| formula | space group | functional | result | experiment |
|---|---|---|---|---|
| NbHfO4 | Pc | PBEsol | calculated density 8.729 g cm⁻³; average nearest-neighbour interatomic distance 2.054 angstrom; cell length a 4.960 angstrom; b lattice parameter 5.145 angstrom; unit cell dimension c 5.000 angstrom; cell angle beta (conventional cell) 90.68 degrees | - |
| GaAlIn2S6 | P-6m2 | PBEsol | calculated density 4.171 g cm⁻³; average nearest-neighbour interatomic distance 2.429 angstrom; cell length a 3.948 angstrom; unit cell dimension c 15.30 angstrom; first-shell ⟨d⟩ at the S site 2.465 angstrom | - |
| SnO2 | Imma | PBEsol | calculated density 3.854 g cm⁻³; average nearest-neighbour interatomic distance 1.973 angstrom; cell length a 4.018 angstrom; b lattice parameter 12.86 angstrom; unit cell dimension c 10.05 angstrom; average Sn-site bond length (4 nearest neighbors) 2.005 angstrom | SnO2 (phase not stated): density 6950 kg/m³ (tetragonal) |
| MoSnS5 | Pmn2_1 | PBEsol | calculated density 3.293 g cm⁻³; average nearest-neighbour interatomic distance 2.246 angstrom; cell length a 4.710 angstrom; b lattice parameter 4.701 angstrom; unit cell dimension c 17.08 angstrom | - |
| GePb2C2Sn | P3m1 | LDA | calculated density 8.425 g cm⁻³; average nearest-neighbour interatomic distance 2.298 angstrom; cell length a 3.522 angstrom; unit cell dimension c 11.55 angstrom; first-shell ⟨d⟩ at the Pb site 2.250 angstrom | - |
| LiI | P63mc | PBEsol | calculated density 3.491 g cm⁻³; average nearest-neighbour interatomic distance 2.744 angstrom; cell length a 4.497 angstrom; unit cell dimension c 7.270 angstrom; average I-site bond length (4 nearest neighbors) 2.745 angstrom | LiI (Fm-3m): density 4.06 g/cm³ (activated scintillator); LiI (P63mc): a = 4.514, c = 7.311 Å (film, X-ray diffraction) |
| CuSr2Cl4I2 | I4/mmm | r2SCAN | calculated density 3.537 g cm⁻³; average nearest-neighbour interatomic distance 2.592 angstrom | - |
| CoCrCl6 | R3 | rev-vdW-DF2 | calculated density 3.233 g cm⁻³; average nearest-neighbour interatomic distance 2.262 angstrom; cell length a 5.829 angstrom; unit cell dimension c 16.95 angstrom; average Co-site bond length (6 nearest neighbors) 2.252 angstrom | - |
| Na3H6TaO7 | R3 | PBE | calculated density 3.469 g cm⁻³; average nearest-neighbour interatomic distance 1.474 angstrom; cell length a 8.759 angstrom; unit cell dimension c 7.954 angstrom; average Ta-site bond length (4 nearest neighbors) 1.876 angstrom | - |
| MnTaP | P4/nmm | PBE | calculated density 11.03 g cm⁻³; average nearest-neighbour interatomic distance 2.428 angstrom; cell length a 3.551 angstrom; unit cell dimension c 6.368 angstrom; average Ta-site bond length (9 nearest neighbors) 2.718 angstrom | - |
| HfSiO4 | P2 | PBEsol | calculated density 4.550 g cm⁻³; average nearest-neighbour interatomic distance 1.709 angstrom; cell length a 5.580 angstrom; b lattice parameter 5.762 angstrom; unit cell dimension c 9.345 angstrom; cell angle beta (conventional cell) 99.57 degrees | HfSiO4 (hafnon, zircon type, I41/amd): density 7 g/cm³ |
| GeSc2Te4 | R3m | rev-vdW-DF2 | calculated density 5.529 g cm⁻³; average nearest-neighbour interatomic distance 2.852 angstrom; cell length a 4.076 angstrom; unit cell dimension c 42.14 angstrom; average Sc-site bond length (6 nearest neighbors) 2.926 angstrom | - |
| bcc Pb | - | PBE | calculated density 10.76 g cm⁻³; average nearest-neighbour interatomic distance 3.463 angstrom; cell length a 3.999 angstrom; average Pb-site bond length (8 nearest neighbors) 3.463 angstrom | Pb (Fm-3m): density 11.34 g/cm³ (cast) |
| NbTaS3Se | P3m1 | PBE+D3(BJ) | calculated density 6.391 g cm⁻³; average nearest-neighbour interatomic distance 2.486 angstrom; cell length a 3.330 angstrom; unit cell dimension c 12.15 angstrom; average Nb-site bond length (6 nearest neighbors) 2.524 angstrom | - |
| Ni6CoPt | P4/mmm | PBEsol | calculated density 11.40 g cm⁻³; average nearest-neighbour interatomic distance 2.454 angstrom; cell length a 3.544 angstrom; unit cell dimension c 7.031 angstrom; average Pt-site bond length (12 nearest neighbors) 2.540 angstrom | - |
| InSrLi3Te4 | P-43m | PBE | calculated density 3.925 g cm⁻³; average nearest-neighbour interatomic distance 2.898 angstrom; cell length a 6.771 angstrom; average In-site bond length (4 nearest neighbors) 2.830 angstrom | - |